Calculated properties

w-boron nitride
functional: rev-vdW-DF2
volume: 5.9 Å³ per atom
experiment: BN (F-43m): volume = 5.91 Å³/atom (diffraction)